First-principles data

Ta2NiS5 in Cmcm
functional: r2SCAN meta-GGA
volume: 20.7 Å³/atom

rock-salt AgF in Fm-3m
functional: optB88-vdW
volume: 15.3 Å³/atom
expt.: volume 14.89 Å³/atom (diffraction)

Ni3B in Pnma
functional: PET-OMATPES (a learned potential that was trained on r²SCAN), at its own relaxed structure and not DFT's
volume: 9.2 Å³/atom
expt.: volume 9.48 Å³/atom (293 K, diffraction)

Tl2Cu2SnS4 in Ibam
functional: SCAN
volume: 22.8 Å³/atom
expt.: volume 22.58 Å³/atom (175 K, diffraction)

monoclinic B2S3 in P21/c
functional: B3LYP
remark: it relaxed far from the starting structure
volume: 48.5 Å³/atom
expt.: volume 20.04 Å³/atom (diffraction)

NaBaP3O9 in P2_12_12_1
functional: r²SCAN+D4
volume: 13.8 Å³/atom
expt.: volume 14.02 Å³/atom (diffraction)

Cr2N in P-31m
functional: PBE+U
volume: 12.2 Å³/atom
expt.: volume 9.97 Å³/atom (diffraction)

KV4O10 in Cmcm
functional: BLYP
remark: it relaxed far from the starting structure
volume: 21.1 Å³/atom
expt.: volume 13.26 Å³/atom (diffraction)

β-Cs2SO4
functional: revPBE
volume: 23.6 Å³/atom
expt.: volume 20.13 Å³/atom (diffraction)

Th3N4 in R-3m
functional: MS2
volume: 16.6 Å³/atom
expt.: volume 16.94 Å³/atom (diffraction)

NbPt3 in P21/m
functional: r2SCAN meta-GGA
volume: 15.7 Å³/atom
expt.: volume 15.35 Å³/atom (diffraction)

Heusler Ru2MnGa in Fm-3m
functional: r²SCANh
volume: 13.2 Å³/atom

Pb4Ga4GeS12 in P-42_1c
functional: MS2
volume: 23.9 Å³/atom
expt.: volume 23.43 Å³/atom (293 K, diffraction)

Ba2YInSe5 in Cmc2_1
functional: r²SCANh
volume: 30.4 Å³/atom
expt.: volume 29.37 Å³/atom (153 K, diffraction)

Y5Sn3 in P63/mcm
functional: r2SCAN meta-GGA
volume: 28.7 Å³/atom
expt.: volume 28.03 Å³/atom (diffraction)

trirutile CoTa2O6
functional: DFT-LDA
volume: 10.9 Å³/atom
expt.: volume 11.43 Å³/atom (diffraction)

Pd2Ga in Pnma
functional: rVV10
volume: 15.4 Å³/atom
expt.: volume 14.43 Å³/atom (295 K, diffraction)

ErVO4 in I4_1/amd
functional: vdW-DF-cx
volume: 12.9 Å³/atom
expt.: volume 13.17 Å³/atom (diffraction)

L12 CrPt3 in Pm-3m
functional: DFT (PBEsol)
volume: 14.4 Å³/atom
expt.: volume 14.52 Å³/atom (diffraction)

ZrPt in Cmcm
functional: DFT-LDA
volume: 18.3 Å³/atom
expt.: ZrPt (Pm-3m): volume 18.13 Å³/atom (diffraction)

YNiAl in P-62m
functional: HSEsol
volume: 17.6 Å³/atom

Th3Si2 in P4/mbm
functional: PET-OMat (a learned potential that was trained on PBE), at its own relaxed structure and not DFT's
volume: 25.7 Å³/atom
expt.: volume 25.50 Å³/atom (diffraction)

corundum-type Mg4Ta2O9 in P-3c1
functional: DFT-LDA
volume: 10.4 Å³/atom
expt.: volume 10.82 Å³/atom (diffraction)

Ag8SnSe6 in Pmn2_1
functional: DFT (PBE)
remark: it relaxed far from the starting structure
volume: 24.1 Å³/atom
expt.: volume 22.80 Å³/atom (diffraction)

Ag3VO4 in C2/c
functional: r2SCAN meta-GGA
volume: 14.5 Å³/atom
expt.: volume 14.55 Å³/atom (153 K, diffraction)

B2 YAg
functional: RPBE
volume: 25.1 Å³/atom
expt.: volume 23.52 Å³/atom (diffraction)

NaInO2 in R-3m
functional: MS2
volume: 12.3 Å³/atom

CdI2-type FeI2
functional: HSE06+D3
remark: D3 may have made this false
volume: 30.3 Å³/atom

InSb2S4Cl in C2/m
functional: vdW-DF3-opt2
volume: 24.1 Å³/atom
expt.: volume 24.32 Å³/atom (293 K, diffraction)

hexagonal La2O2S in P-3m1
functional: HSE06+D3
volume: 19.0 Å³/atom
expt.: volume 19.70 Å³/atom (diffraction)

α-BaZn2As2 in Pnma
functional: r²SCAN+D4
volume: 22.9 Å³/atom
expt.: volume 23.19 Å³/atom (diffraction)

LaTi2Al20 in Fd-3m
functional: r2SCAN meta-GGA
volume: 17.1 Å³/atom
expt.: volume 17.52 Å³/atom (298 K, diffraction)